compound, space group, system, functional, remark, result, expt.
Sr₂CuO₃ (strontium copper oxide), Immm, (001)-plane biaxial strain: -1.2%, EV93, -, D(E) averaged from about 0.2 eV below to about 0.2 eV above EF 0.121 states/eV per atom, -
B3 BeS, -, (111)-plane biaxial strain: -2%, GAM, -, mean atomic volume 14 Å³/atom, -
AsCl₆K₂Tl, R3, -, MS-PBEl, -, E_f -1.3 eV per atom, -
Mn₂CuGe (manganese copper germanide), P4/mmm, -, HSE06, doubtful: it relaxed to a cell whose proportions differ from the given one's by over 8%, bulk modulus K 80 GPa, -
Mg-Ni-Zn compound Mg₄NiZn₃, P4/mmm, -, BEEF-vdW, -, mean atomic volume 17 Å³/atom, -
H₂K₂SSe, Pm, -, optB88-vdW, -, electron effective mass 0.37 mₑ, -
Ra₂YMoO₆ (radium yttrium molybdenum oxide), Fm3̄m, (001)-plane biaxial strain: +0.75%, PET-MAD-S 1.6 (machine-learned potential), without LO-TO splitting, highest-frequency Γ mode without LO–TO splitting 652 cm^-1, -
Ti₂Mo₂N₃ (titanium molybdenum nitride), I4/mmm, -, r2SCAN, -, lattice parameter a 4.230 angstrom; c 8.358 angstrom; density 7.321 g/cc; average nearest-neighbor distance ⟨dNN⟩ 2.091 angstrom, -
W-Nb compound WNb, R3, -, PBEsol, -, D(E) averaged from about 0.2 eV below to about 0.2 eV above EF 0.911 states/eV per atom, -
Al₂In₃P₂Sb₃, R3m, using the In₃Ga₂P₂Sb₃ cell parameters, r2SCAN+SOC, -, calculated bandgap 0.0 eV, -
PbGe₃ (lead germanide), Cmcm, using the SnGe₃ cell parameters, HSE06, -, calculated bandgap 0.0 eV, -
Cu-Al compound Cu₃Al, I4/mmm, -, WC, -, D(E) averaged from about 0.2 eV below to about 0.2 eV above EF 0.313 states/eV per atom; ⟨vF⟩ 9.819 10⁵ m/s, -
Rb2TlPO4, Imm2, -, PBEsol, -, "lowest ω_opt(Γ) (< 0 if imaginary) 27.48 cm^-1; direction-averaged optical dielectric constant 3.256; n_avg (long-wavelength limit, mean over directions) 1.805", -
Al-Au-Cu compound AlAu₂Cu₉, P3̄m1, -, PBEsol, -, mean atomic volume 13 Å³/atom, -
3R-NbSe₂, -, -1.5% axial strain in the [112̄0] direction, rVV10, -, D(E) averaged from about 0.2 eV below to about 0.2 eV above EF 0.975 states/eV per atom; ⟨vF⟩ 2.265 10⁵ m/s; strain-induced change in total energy 1.937 meV/atom; tension-positive uniaxial stress -1.836 GPa, -
half-Heusler GeNiZr, F4̄3m, +3% biaxial (001) strain at constant perpendicular cell length, SG4, -, lowest ω_opt(Γ) (< 0 if imaginary) 189.5 cm^-1, -
La-Ru compound LaRu, Pm3̄m, -, WC, -, D(E) averaged from about 0.2 eV below to about 0.2 eV above EF 0.775 states/eV per atom; direction-averaged ωp 5.905 eV; directionally averaged resistivity–mean free path product 9.050 10⁻¹⁶ Ω m², -
BaCu₄As₂ (barium copper arsenide), Cmmm, P = 15 GPa, PBEsol, -, mean atomic volume 15 Å³/atom, BaCu4As2 (R-3m) at ambient pressure: volume = 18.09 Å³/atom (diffraction)
YBiO2I2, P4mm, -, MACE-MPA-0+D3(BJ) (machine-learned potential), without LO-TO splitting, highest-frequency Γ mode without LO–TO splitting 474 cm^-1, -
Al₃As₆Ga₄P, R3m, +3% axial strain in the [0001] direction, HSE06, -, lowest ω_opt(Γ) (< 0 if imaginary) 38.79 cm^-1, -
Ga₃S₃SeTe₂Tl₃, P31m, -, rVV10, -, calculated bandgap 0.2 eV, -
Mg₅O₂Te₃, I4̄m2, -, r2SCAN, -, electron effective mass 0.24 mₑ, -
Ba2ZrNbO6, Fm-3m, -, LDA, -, bulk modulus K 187 GPa, -
ScAgTe₂ (scandium silver telluride), R3m, -, r2SCAN, -, E_f -0.9 eV per atom, -